r²SCAN run on yttrium iridium sulfide (Y₆IrS₅) (space group No. 12) finished: electrical resistivity at 300 K = 117.2 μΩ-cm
r²SCAN+D4 run on TeF4 (space group P212121) finished: calculated bandgap energy = 4.98 eV
r²SCAN run on intermetallic Mn₃Pd₅ (space group No. 65) finished: volume per atom = 14.8 Å^3/atom
r²SCAN+U run on nickel germanate (space group No. 227) finished: thermal-conductivity-weighted median phonon mean free path Λ50 at room temperature (Boltzmann transport, r2SCAN with Hubbard U) = 183.3 nm, relative weight of four-phonon processes in the scattering of heat-conducting phonons at room temperature (r2SCAN+U Boltzmann transport) = 2.9 %, gain in phonon thermal conductivity at room temperature with a single isotope per element (r2SCAN with a Hubbard U) = 3.4 %
r²SCAN+rVV10 run on lithium metasilicate (space group No. 36) finished: volume per atom = 9.7 Å^3/atom [lab value: volume = 9.83 Å³/atom (298 K, diffraction)]
r²SCAN+rVV10 run on BCuHg₂Se₄ (space group No. 121), (211) face finished: specific surface energy = 0.42 J m-2
r²SCAN run on CsSbAsS4 (space group P-1) finished: electronic part of the relative permittivity (εel) = 6.56
r²SCAN run on potassium wolframate (space group No. 12) finished: shear modulus = 10 GPa, Young's modulus E = 27 GPa